[N12] MnCr2Ta (F-43m), +2.4% biaxial strain in the (111) plane: V/N = 12.8 A^3/atom
[PBEsol] In2STe2 (Imm2): V/N = 31.8 A^3/atom
[TM] α-tungsten, +1% uniaxial strain along [111]: V/N = 15.9 A^3/atom; vs experimental value: unstrained W (Im-3m): volume 15.85 Å³/atom (diffraction)
[MS-B86bl] Ti3ScSb2P2 (P3m1): V/N = 18.9 A^3/atom
[r²SCAN+rVV10] InScCaMg (F-43m): V/N = 25.1 A^3/atom
[HSEsol] CoReB2 (Amm2): V/N = 8.7 A^3/atom
[HSE12] PdInAu (F-43m): V/N = 20.9 A^3/atom
[PBEsol] ScTaO4 (scandium tantalate) (I41/a): V/N = 10.7 A^3/atom
[PET-OMat-S (machine-learned potential)] Ba2ZrHfO6 (Fm-3m): V/N = 15.0 A^3/atom
[PBEsol] ScRbTe2 (R-3m): V/N = 32.8 A^3/atom
[PBEsol] Ru2AlTi (C2/m): V/N = 13.6 A^3/atom
[SevenNet-0 (machine-learned potential)] AlNaCs2H6 (Fm-3m): V/N = 16.4 A^3/atom
[PET-OMAD-S (machine-learned potential)] ZrBa2GeO6 (Fm-3m): V/N = 13.1 A^3/atom
[PET-MAD-S 1.6 (machine-learned potential)] CdPb3S4 (R-3m): V/N = 25.0 A^3/atom
[optB88-vdW] δ-TaNO: V/N = 13.3 A^3/atom; vs experimental value: TaNO (P21/c): volume 10.76 Å³/atom (diffraction)
[HSE06] ZnCrNb2 (P4/mmm): V/N = 15.4 A^3/atom